DFT results

The point defect Hg_{Cu} in Cs₅CuO₂Te (P4/mmm) (1 in every 4 substituted) was studied in r²SCAN, where its substitution energy E_sub equals 1.41 eV.
Within r²SCAN, Ga substituting for Si (site 1 of 3) in TiCo6Si6 (P-31m) (1 in 18) (remark: doubtful) is found to have a total magnetic moment per cell of 2.68 Bohr magnetons.
Ge substituting for P (site 1 of 6) in In4Ga3P6As (R3m) (1 in 18) was studied in r²SCAN, where its substitution energy E_sub equals 1.31 eV.
Within r2SCAN+D3(BJ), NaLa₂RuO₆ (P2₁/c) (remark: not the ground state) is found to have a maximum local spin moment of 1.773 Bohr magnetons. Experiment gives it an ordered moment of 1.87 μB (for Ru, at 4 K, by neutron diffraction, on a powder).
CoNi₄Pd (P4/mmm) was studied in GGA-PBEsol, where its magnetic moment equals 0.75 μB per atom.
Ga (Cmcm) was studied in SCAN, where its density of states within about 0.4 eV of the Fermi energy equals 0.322 states/eV per atom.
Within r²SCAN, a (100)-oriented surface of TaNi₄Ga (C2/m) (6.4 Å thick layer) is found to have a density of states within about 0.2 eV of the Fermi energy of 0.613 states/eV per atom.
Within r²SCAN, InGaSe₃ (Cc) is found to have an electron effective mass of 0.16 m₀.
Within r²SCAN, the point defect Zn_{Al} in Ti₈Al₂CN₅ (P3̄m1) (16.7% Zn doping) is found to have a density of states within about 0.4 eV of the Fermi energy of 0.359 states/eV per atom.
Ru2CoNi2Al5 (P4/mmm) was studied in HSE (remark: doubtful), where its density of states within about 0.2 eV of the Fermi energy equals 0.277 states/eV per atom.
Within HISS, a (001)-oriented surface of TaRh₂ (Cmcm) (9.7 Å thick layer) is found to have a density of states within about 0.2 eV of the Fermi energy of 0.427 states/eV per atom.
A (100)-oriented surface of ScTiN (Pnma) (8.0 Å thick layer) was studied in r²SCAN, where its ⟨dNN⟩ equals 2.100 Å, its height difference between the highest and lowest nuclei in the film equals 7.951 Å and its shortest interatomic distance equals 2.019 Å.
Ba₃AlSb₂SO₈ (Cm) (intermediate defect pair) was studied in r²SCAN (remark: doubtful: the cells may differ in a second way, such as a distortion that only some of them made, so their differences needn't come from the stated change), where its pair binding energy (negative = bound) equals -1.513 eV.
Within r²SCAN, the point defect La_{V} in zircon-type ScVO₄ (I4₁/amd) (12.5% La doping) is found to have a lattice parameter a of 6.777 Å, a length of lattice vector c of 6.304 Å, an average distance from the dopant site to its 4 nearest neighbors of 2.122 Å and a ΔV_atom/V_atom of 2.956 %.
Within r2SCAN+D3(BJ)-ATM, a neutral native vanadium interstitial in BeV₂O₆ (C2) (36-atom simulation cell, with respect to the elemental phases) (remark: doubtful: it includes the strain energy of another functional's geometry) is found to have a defect formation energy of -3.12 eV.
Within HSE, a (100)-oriented surface of Ir₈Cu (I4/mmm) (8.1 Å thick layer) (remark: doubtful: it includes the strain energy of another functional's geometry) is found to have a surface energy σ of 3.13 J/m2.
Ta₃Au₂ (I4/mmm) was studied in HSE, where its density of states within about 0.2 eV of the Fermi energy equals 0.471 states/eV per atom.
A (110)-oriented surface of BeZnS₂ (I4̄2d) (5.4 Å thick layer) was studied in r²SCAN, where its surface energy σ equals 0.64 J/m2.
Within HSE, the neutral point defect V_{S} (2-fold site) in TlHfS₂F (P2₁/m) (30-atom supercell) is found to have a calculated largest spacing between adjacent energy levels near the Fermi level of 2.278 eV and a calculated ε(lowest unoccupied) − ε(highest occupied) of 0.440 eV.
Within LDA, a 2D sheet of Bi₂SSeI₂ (Pm) (layer number N = 1) (remark: doubtful: it includes the strain energy of another functional's geometry) is found to have an E_f of -0.54 eV atom⁻¹.
Sr₃MgO (Pm3̄m) was studied in GGA-PBEsol, where its density of states within about 0.4 eV of the Fermi energy equals 0.715 states/eV per atom.
Within MACE-MPA-0 (machine-learned potential), EuAuZn₂Ge (Fmm2) is found to have a G_VRH of 23.88 GPa, a Hill Young's modulus EH of 64.03 GPa, an elastic constant C11 of 90.05 GPa, an elastic constant C12 of 40.11 GPa, an elastic constant C13 of 62.63 GPa and an elastic constant C33 of 108.6 GPa.
Within HSE, Cd5Zn3Se8 (Cm) is found to have a calculated largest spacing between adjacent energy levels near the Fermi level of 1.683 eV and a calculated ε(lowest unoccupied) − ε(highest occupied) of 1.683 eV.
CeSi₂ (I4₁/amd) was studied in r²SCAN, where its lattice parameter a equals 4.098 Å and its length of lattice vector c equals 14.12 Å. When it is measured, a = 4.16 Å (ThSi2 type, X-ray diffraction).
fluorite-type PtAl2 (Fm-3m) was studied in LDA, where its density of states within about 0.4 eV of the Fermi energy equals 0.388 states/eV per atom.
A (110)-oriented surface of Pd₂Al (I4/mmm) (14.5 Å thick layer) was studied in HSE (remark: doubtful: it includes the strain energy of another functional's geometry), where its surface energy σ equals 1.47 J/m2.
HfTaSe₂Te₂ (C2/m) was studied in HSE06+D3(BJ) (remark: doubtful: it includes the strain energy of another functional's geometry), where its E_f equals -0.89 eV atom⁻¹.
Within r2SCAN+rVV10, the neutral point defect V_{Ga} (next to 2 Cu and 3 Ga) in SrCuGa₆ (P4/mmm) (32-atom simulation cell, with respect to the elemental phases) is found to have a defect formation energy of 1.20 eV.
MnO2 (Fd-3m) was studied in PET-OMat-S (machine-learned potential) (remark: not the ground state), where its volume per atom equals 11.6 A^3/atom. Experimentally, MnO2 (P42/mnm) has a volume of 9.25 Å³/atom (diffraction).
Within GAM, HgP2 (Pna21) (remark: doubtful: it includes the strain energy of another functional's geometry) is found to have an E_f of 0.19 eV atom⁻¹.
A (101)-oriented surface of Fe₄CoSi (P4/mmm) (10.6 Å thick layer) was studied in r²SCAN, where its ⟨dNN⟩ equals 2.409 Å, its height difference between the highest and lowest nuclei in the film equals 9.900 Å and its shortest interatomic distance equals 2.371 Å.
Within optB88-vdW, the (11-20) surface of NaLiZnTe2 (P3m1) (8.8 Å film) is found to have a conduction band minimum below the vacuum level of 3.42 eV.